With r2SCAN meta-GGA, we obtain for Y7FeAl24O48 (C2, #5) (remark: the magnetic order is undecided) a highest magnetic moment on any atom of 3.96 μ_B, a saturation magnetization of 0.07 T and an energy of the lowest non-ferromagnetic order relative to the ferromagnetic state of 0.0 meV per magnetic atom.

Calculations on Sc7CrB16 (P6/mmm, #191) with r2SCAN meta-GGA (remark: the magnetic order is undecided) yield a highest magnetic moment on any atom of 1.78 μ_B, a saturation magnetization of 0.06 T, a magnitude of the spin polarisation P at the Fermi energy of 12 % and an energy of the lowest non-ferromagnetic order relative to the ferromagnetic state of -8 meV per magnetic atom.

With r2SCAN+U, we obtain for MnW7(P2O7)8 (P-1, #2) (remark: the magnetic order is undecided) a highest magnetic moment on any atom of 4.18 μ_B, a saturation magnetization of 0.19 T and an energy of the lowest non-ferromagnetic order relative to the ferromagnetic state of 0.0 meV per magnetic atom.

With r2SCANh, we obtain for Ca7Pd8SnTe8O48 (P-1, #2) a highest magnetic moment on any atom of 0.57 μ_B and a saturation magnetization of 0.00 T.

Calculations on Co3Ga4(PO4)6 (P-1) with r2SCAN+U (remark: the magnetic order is undecided) yield a highest magnetic moment on any atom of 2.63 μ_B, a saturation magnetization of 0.09 T and an energy of the lowest non-ferromagnetic order relative to the ferromagnetic state of -2 meV per magnetic atom.

Calculations on Ce3Al4Si6 (P-3m1, #164) with r2SCAN meta-GGA (remark: the magnetic order is undecided) yield a highest magnetic moment on any atom of 1.00 μ_B, a saturation magnetization of 0.13 T, a magnitude of the spin polarisation P at the Fermi energy of 21 % and an energy of the lowest non-ferromagnetic order relative to the ferromagnetic state of 1 meV per magnetic atom.

Calculations on Ni2FeSe4 (C2/m) with r2SCAN meta-GGA yield a highest magnetic moment on any atom of 3.33 μ_B, a saturation magnetization of 0.16 T, a magnitude of the spin polarisation P at the Fermi energy of 62 % and an energy of the lowest non-ferromagnetic order relative to the ferromagnetic state of 26 meV per magnetic atom.

Calculations on Zr9Mo4Fe (P6_3/mmc, #194) with r2SCAN meta-GGA (remark: the magnetic order is undecided) yield a highest magnetic moment on any atom of 1.31 μ_B, a saturation magnetization of 0.05 T, a magnitude of the spin polarisation P at the Fermi energy of 6 % and an energy of the lowest non-ferromagnetic order relative to the ferromagnetic state of 2 meV per magnetic atom.

With r2SCAN meta-GGA, we obtain for FeCo4Al3 (P4/mmm, #123) (remark: the magnetic order is undecided) a highest magnetic moment on any atom of 3.03 μ_B, a saturation magnetization of 0.70 T, a magnitude of the spin polarisation P at the Fermi energy of 45 % and an energy of the lowest non-ferromagnetic order relative to the ferromagnetic state of 0.0 meV per magnetic atom.

With HSE06 hybrid DFT, we obtain for hedenbergite (CaFeSi2O6) a highest magnetic moment on any atom of 3.49 μ_B, a saturation magnetization of 0.00 T and an energy of the lowest non-ferromagnetic order relative to the ferromagnetic state of -2 meV per magnetic atom.

With HSE06 hybrid DFT, we obtain for zircon-type NdCrO4 (remark: 4f moments left out) a highest magnetic moment on any atom of 0.75 μ_B, a saturation magnetization of 0.00 T and an energy of the lowest non-ferromagnetic order relative to the ferromagnetic state of -16 meV per magnetic atom. As measured, it has an ordered moment of 0.66 μB (for Cr, at 2 K, by neutron diffraction, on a powder).

With r2SCAN+rVV10, we obtain for BiIr2O6 (P-31m, #162) a highest magnetic moment on any atom of 0.54 μ_B, a saturation magnetization of 0.00 T and an energy of the lowest non-ferromagnetic order relative to the ferromagnetic state of -22 meV per magnetic atom.